| Formula | Space group | Case | Method | Remark | Result | lab value |
|---|---|---|---|---|---|---|
| W₂MoSi₆ | C222 | (001)-oriented surface, 6.6 Å thick | PBE | - | work function 4.48 eV | - |
| tungsten mononitride (WN) | - | (112̄0) surface slab, approximately 7 Å thick | PBE | - | density of states within about 0.2 eV of the Fermi level 0.636 states/eV per atom | - |
| Hg3Te2Br2 | I213 | Bi substituting for Te, 1 in 8 | PBE | doubtful: the moment doesn't fit the electron count, so bands are partly filled on this k-mesh | computed widest gap near the Fermi level 0.871 eV; computed gap between filled and empty levels 0.000 eV | undoped Hg3Te2Br2 (I213): band gap 2.5 eV |
| MnFeCo | I4mm | (100)-oriented surface, 4.2 Å thick | PET-OMat-S (machine-learned potential) | - | surface energy 2.50 J/m2 | - |
| wurtzite gallium mononitride | - | (101̄0)-oriented surface, 11.2 Å thick | PBE+D3 | - | electron affinity 4.03 eV | electron affinity 4.06 eV ((10-10) face, scanning tunnelling spectroscopy in vacuum) |
| ordered Hf₀.₂₅Ti₀.₇₅N | C2/m | neutral O at an interstitial site (Oᵢ), relative to the pure elements, supercell of 32 atoms | r2SCAN | doubtful: it includes the strain energy of another functional's geometry | formation energy 1.35 eV | - |
| ordered ZnSe₀.₅Te₀.₅ | R3m | (112̄0)-oriented surface, 8.4 Å thick | HSE06@PBE | - | ionization potential 6.00 eV | - |
| SiSn | Amm2 | (010) surface, 8.4 Å film, hydrogen-capped | PBEsol | - | electron affinity 3.51 eV | - |
| Y3AlO6 | Cm | (010) surface, 5.2 Å film | PBEsol | - | mean distance to the nearest neighbour 1.961 Å; distance between the film's outermost nuclei 4.821 Å; shortest distance between two atoms 1.721 Å | - |
| CaMgO₄ | P2₁/c | neutral Ca vacancy (VCa), relative to the pure elements, supercell of 24 atoms | PET-OMat-S (machine-learned potential) | - | formation energy 7.76 eV | - |
| rock-salt NaCl | Fm-3m | (110) surface, 16.1 Å film | PET-MAD-S 1.6 (machine-learned potential) | - | surface energy 0.39 J/m2 | NaCl (Fm-3m): surface energy 0.3 J/m² (single crystal) |
| TaWN2 | P3m1 | - | LDA | - | computed band gap 0.00 eV | - |
| TaSnS₂ | P6₃/mmc | (112̄0)-oriented surface, 6.6 Å thick | r2SCAN+rVV10 | - | work function 4.26 eV | - |
| vacancy-ordered double perovskite cesium hexaiodoplatinate(IV) | - | - | r2SCAN | - | lattice constant a 11.57 Å; density 5.244 g/cm³; mean distance to the nearest neighbour 3.010 Å; shortest distance between two atoms 2.701 Å | a = 11.37 Å (powder) |
| Cd₂HgF₆ | P3̄m1 | substitutional In on the Cd site (InCd), 1 in every 8 substituted | r2SCAN | - | computed widest gap near the Fermi level 2.268 eV; computed gap between filled and empty levels 0.000 eV | - |
| CuPt-ordered In₀.₅Ga₀.₅P | R3m | (112̄0)-oriented surface, 4.0 Å thick | rSCAN | - | computed band gap 2.15 eV | bulk In0.5Ga0.5P (CuPt-ordered, R3m): band gap 1.8 eV (298 K, spontaneously ordered sample, approximate value) |